DFT results

According to r²SCAN+rVV10, AlLiS$_2$ (space group I$\bar{4}$2d) has a net magnetic moment μ of 0.00 μB per atom.

According to DFT (PBEsol), CaNaCl$_3$ (space group Cmcm) has a theoretical density of 2.13 g cm⁻³.

At the r2SCAN meta-GGA level, Na2CdH4 (space group Fd-3m) (element: H) shows an average binding energy of the H atoms of 0.33 eV per atom, a relative volume increase over the lattice with all hydrogen extracted of 9.3 %, an E$_{hull}$ of the fully H-depleted phase (that phase excluded from the hull) of 219 meV atom⁻¹ and a hull distance of the fully H-depleted structure of 219 meV atom⁻¹.

According to r²SCAN+rVV10, BiK$_2$F$_5$ (space group Pnma) has a bulk modulus B$_0$ of 40 GPa.

At the PBEsol against the same mixture level, Zr$_2$Ca$_2$SrO$_7$ (space group Cmc2$_1$) (compare: mixture) shows a PBEsol energy relative to the mixture of competing phases of 24 meV atom⁻¹.

According to HSE06 hybrid DFT, Ba$_3$La$_2$Al$_2$O$_{11}$ (space group I4/mmm) has a calculated direct band gap of 3.64 eV.

According to r2SCAN meta-GGA, Au$_9$K$_5$ (space group R3m) has a theoretical density of 9.61 g cm⁻³, a ΔE vs. competing phases of 18 meV atom⁻¹, a crystal binding energy relative to isolated atoms of 2.83 eV per atom and a N(E$_F$) of 0.25 per eV per atom.

According to r2SCAN meta-GGA, GdAlO3 (space group I4/mcm) has a site magnetic moment (max.) of 6.89 μB, a net magnetization of 0.00 T and an energy by which FM order is favored over the best competing order of -1 meV per magnetic atom. Experimentally, GdAlO3 (Pnma) has an ordered moment of 6.1 μB (for Gd, below 0.83 of the Néel temperature, neutron diffraction).

According to r2SCAN meta-GGA, Ni$_2$GdB$_2$ (space group I4/mmm) has a site magnetic moment (max.) of 7.12 μB, a net magnetization of 1.53 T, an absolute spin polarisation at the Fermi level of 27 % and an energy by which FM order is favored over the best competing order of 46 meV per magnetic atom.

At the r2SCAN meta-GGA level, MnNiAc$_2$O$_6$ (space group R$\bar{3}$) shows a site magnetic moment (max.) of 2.65 μB, a net magnetization of 0.48 T and an energy by which FM order is favored over the best competing order of 45 meV per magnetic atom.

At the DFT (PBE) level, Eu3Ga2As4 (space group C2/c) shows a site magnetic moment (max.) of 6.80 μB, a net magnetization of 1.05 T, an absolute spin polarisation at the Fermi level of 100 % and an energy by which FM order is favored over the best competing order of 12 meV per magnetic atom.

According to HSE06 hybrid DFT, SiN$_2$ (space group Pa$\bar{3}$) has a calculated band gap of 6.73 eV.

According to r2SCAN meta-GGA, Ru$_2$BaGe$_2$ (space group Fddd) has a formation energy from the elements of -0.54 eV per atom.

According to DFT (PBE), AlLiB$_8$ (space group Cmmm) has a volume per atom of 9.7 A^3/atom.

According to PET-MAD, Ir$_2$ThSi$_2$ (space group P4/nmm) (temperature: 1200) has a mean linear thermal expansion coefficient from 300 to 1200 K by molecular dynamics with a universal interatomic potential of 8.6 10⁻⁶/K and an axial CTE anisotropy α$_{max}$ − α$_{min}$ (300–1200 K, universal MLIP MD) of 2.3 10⁻⁶/K.

According to r²SCAN+rVV10, CsAlSiO4 (space group P63) has a volume per atom of 16.0 A^3/atom. Experiment gives CsAlSiO4 (Pna21) a volume of 16.22 Å³/atom (diffraction).

At the r2SCAN meta-GGA level, NaRuP$_2$O$_8$ (space group R$\bar{3}$) shows a theoretical density of 3.43 g cm⁻³ and a crystal binding energy relative to isolated atoms of 4.99 eV per atom.

According to HSE06 hybrid DFT, ScCuBaTe$_3$ (space group Cmcm) has a calculated direct band gap of 1.28 eV.

According to DFT (PBE), EuIrSi3 (space group I4mm) has a formation energy from the elements of -0.75 eV per atom.

At the r2SCAN meta-GGA level, ZnNa$_2$Cl$_4$ (space group I$\bar{4}$2m) shows a formation energy from the elements of -1.75 eV per atom.

According to r2SCAN meta-GGA, CuOHF (space group P2$_1$) has a formation energy from the elements of -1.28 eV per atom.

According to r²SCAN+rVV10, Ta$_6$Ni$_2$C$_3$S$_6$ (space group P$\bar{3}$m1) has a site magnetic moment (max.) of 0.84 μB, a net magnetization of 0.00 T, an absolute spin polarisation at the Fermi level of 0.0 % and an energy by which FM order is favored over the best competing order of -6 meV per magnetic atom.

According to r2SCAN meta-GGA, Zn$_2$Mn (space group Fd$\bar{3}$m) has a calculated band gap of 0.00 eV.

At the r²SCAN+U level, Co$_2$RbF$_6$ (space group P4/nmm) shows a site magnetic moment (max.) of 3.07 μB, a net magnetization of 0.09 T and an energy by which FM order is favored over the best competing order of -85 meV per magnetic atom.

According to r²SCAN+rVV10, Li$_2$MnN$_2$H$_2$ (space group P$\bar{4}$2$_1$m) has a volume per atom of 8.5 A^3/atom.

According to r2SCAN meta-GGA, GaZnSc (space group P6$_3$mc) has a calculated band gap of 0.00 eV.

According to r2SCAN meta-GGA, Cs2CrMoS4 (space group C2) has a theoretical density of 3.60 g cm⁻³ and a crystal binding energy relative to isolated atoms of 3.87 eV per atom.

According to r²SCAN+rVV10, URb$_2$S$_4$ (space group I4/mmm) has a formation energy from the elements of -1.48 eV per atom.

According to r2SCAN meta-GGA, La$_2$SrH$_8$ (space group I4/mmm) has a clamped-ion permittivity ε$_∞$ computed with the r2SCAN functional of 6.50.

According to r2SCAN meta-GGA, CuIr$_3$Ti$_2$Hf$_3$ (space group P6$_3$/mcm) has a site magnetic moment (max.) of 0.36 μB, a net magnetization of 0.00 T, an absolute spin polarisation at the Fermi level of 0.0 % and an energy by which FM order is favored over the best competing order of -1 meV per magnetic atom.

According to DFT (PBE), Ir$_5$La$_2$B$_4$ (space group Fmmm) has a bulk modulus B$_0$ of 206 GPa.

According to r²SCAN+U, FeRbF$_3$ (space group P$\bar{1}$) has a formation energy from the elements of -2.75 eV per atom.